Computed values

| Compound | Space group | observed | Functional | Energy of formation [eV per atom] |
|---|---|---|---|---|
| Pt2Al | Pnma | Pt2Al (Pmma): formation enthalpy = -264 kJ/mol (quoted from the de Boer 1988 and Pretorius 1991 compilations) | r²SCAN | -0.91 |
| monoclinic calcium hafnium platinum oxide (Ca4HfPtO8) | P2/m | - | r²SCAN | -2.92 |